Computed values

Formula & Symmetry & System & Theory & Remark & Result & expt. \\
\hline
delafossite CuRhO$_2$ & R$\bar{3}$m & - & DFT-r2SCAN & - & a-axis lattice constant 3.089 Å; lattice parameter c 17.07 Å; crystallographic density D$_x$ 7.008 g/cc; nearest-neighbor distance averaged over all atoms 1.887 Å; min. Cu–1NN distance 1.833 Å; maximum distance from Cu to its first-shell neighbors 1.833 Å & a = 3.08, c = 17.09 Å \\
cobalt monoboride & Cmcm & +1.2% strain applied along the [100] axis & PET-OMat-S (machine-learned potential) & - & strain energy E$_s$ 0.818 meV/atom; axial stress under uniaxial loading (tensile positive) 2.827 GPa & - \\
In5AlP3As3 & P3m1 & - & PBE+D3(BJ) & - & hole effective mass m$_h$* harmonically averaged over directions 0.086 m0 & - \\
Fe2Co2N & P4/mmm & at 7.5 GPa & optB88-vdW & - & DOS near E$_F$ (about ±0.2 eV) 1.008 states/eV per atom; spin polarization near the Fermi level -21.30 %; largest atomic spin magnetic moment 2.179 μ_B & - \\
β′-MgAg & - & (111) in-plane biaxial strain of -0.75% & vdW-DF-C09 & without LO-TO splitting & top zone-centre optical mode 233 1/cm & - \\
SnSi$_5$ & P3m1 & - & PET-OMAD-S (machine-learned potential) & - & Voigt–Reuss–Hill shear modulus 38.18 GPa; Hill Young's modulus E$_H$ 98.02 GPa; C$_{11}$ 132.3 GPa; C$_{12}$ 49.15 GPa; C$_{13}$ 42.73 GPa; C$_{33}$ 145.4 GPa & - \\
NiCuAl$_2$ & P4mm & - & MACE-MPA-0 (machine-learned potential) & - & C$_{11}$ 100.5 GPa; C$_{12}$ 126.4 GPa; C$_{13}$ 91.44 GPa; C$_{33}$ 255.8 GPa; C$_{44}$ 78.84 GPa & - \\
Cd$_2$SbTaAs$_4$ & Pmm2 & - & MS2 & - & computed E$_g$ 0.0 eV & - \\
Cs$_4$H$_4$Se$_3$SO$_{16}$ & P1 & +6.75% [100]/[010] shear strain & DFT-PBEsol & - & computed E$_g$ 3.7 eV & - \\
ordered Ru$_2$Al$_{0.5}$Ga$_{0.5}$O$_4$ & F$\bar{4}$3m & - & DFT-PBEsol & - & net magnetic moment μ 0.2 μ_B/atom & - \\
La$_2$GeI$_2$ & R$\bar{3}$m & - & rev-vdW-DF2 & - & C$_{33}$ 29.63 GPa; C$_{44}$ 8.70 GPa; Poisson's ratio (Voigt–Reuss–Hill average) 0.267 & - \\
SnSi$_2$ & I$\bar{4}$m2 & -2.25% equibiaxial strain in (001), other strain components zero & DFT-PBEsol & doubtful: the gap is so narrow that the bands may be crossed or inverted & computed smallest direct gap 0.203 eV & - \\